DFT results

At the r²SCAN+rVV10 level, Na3Mo2Br9 (No. 1) shows a volume per atom of 28.1 Å³/atom.

At the r²SCAN+rVV10 level, SnBr2 (tin dibromide) (No. 141) shows a volume per atom of 34.6 Å³/atom.

In the lab, Ag2BaS2 (P-3m1) shows a volume of 23.97 Å³/atom (diffraction). According to r²SCAN, Ag2BaS2 (No. 164) has a volume per atom of 24.1 Å³/atom.

At the r²SCAN level, CaPtSb (Pnma) shows a volume per atom of 22.3 Å³/atom.

According to GGA-PBE, TlFeCl4 (No. 31) has a volume per atom of 34.9 Å³/atom.

At the r²SCAN+rVV10 level, CsPd2P2 (No. 63) (no spin) shows a volume per atom of 24.3 Å³/atom.

According to r²SCAN, Ba3CaNd2Zn12 (No. 44) has a volume per atom of 24.4 Å³/atom.

According to r²SCAN+rVV10, Ag2HgGeSe4 (Pmn21) has a volume per atom of 26.0 Å³/atom.

According to r²SCAN+U+rVV10, Cs3Mn2F9 (No. 5) has a volume per atom of 17.2 Å³/atom.

At the r²SCAN+rVV10 level, Fr2Rb2OBr2 (No. 55) shows a volume per atom of 39.0 Å³/atom.

According to r²SCAN+rVV10, CoNbSe2 (No. 14) has a volume per atom of 19.6 Å³/atom.

At the r²SCAN level, 1T-Lu2CCl2 shows a volume per atom of 20.9 Å³/atom.

In the lab, UNi2Si2 (I4/mmm) shows a volume of 15.01 Å³/atom (diffraction). At the r²SCAN level, UNi2Si2 (I4/mmm) shows a volume per atom of 14.9 Å³/atom.

At the GGA-PBE level, Cr5Si3B (P63/mcm) (no spin) shows a volume per atom of 11.1 Å³/atom.

According to r²SCAN, Li9Pd2 (No. 12) has a volume per atom of 15.8 Å³/atom.

According to r²SCAN+rVV10, K2SrTe2 (No. 164) has a volume per atom of 40.1 Å³/atom.

At the r²SCAN level, La2Os2O11 (No. 139) shows a volume per atom of 15.8 Å³/atom.

At the r²SCAN+rVV10 level, CaEu2H6 (No. 139) shows a volume per atom of 14.0 Å³/atom.

According to r²SCAN, Li2ZrV2O5 (No. 12) has a volume per atom of 9.6 Å³/atom.

According to HSEsol, Cs3Sn2Br7 (No. 139) has a volume per atom of 40.4 Å³/atom.

According to r²SCAN, CoSnO3 (cobalt metastannate) (No. 148) has a volume per atom of 11.3 Å³/atom.

According to GGA-PBE, OsSi2 (osmium disilicide) (No. 225) has a volume per atom of 15.6 Å³/atom.

At the r²SCAN level, FeRh2Cd (Fm-3m) shows a volume per atom of 14.8 Å³/atom.

At the GGA-PBEsol level, NpCoGa5 (P4/mmm) shows a volume per atom of 16.5 Å³/atom.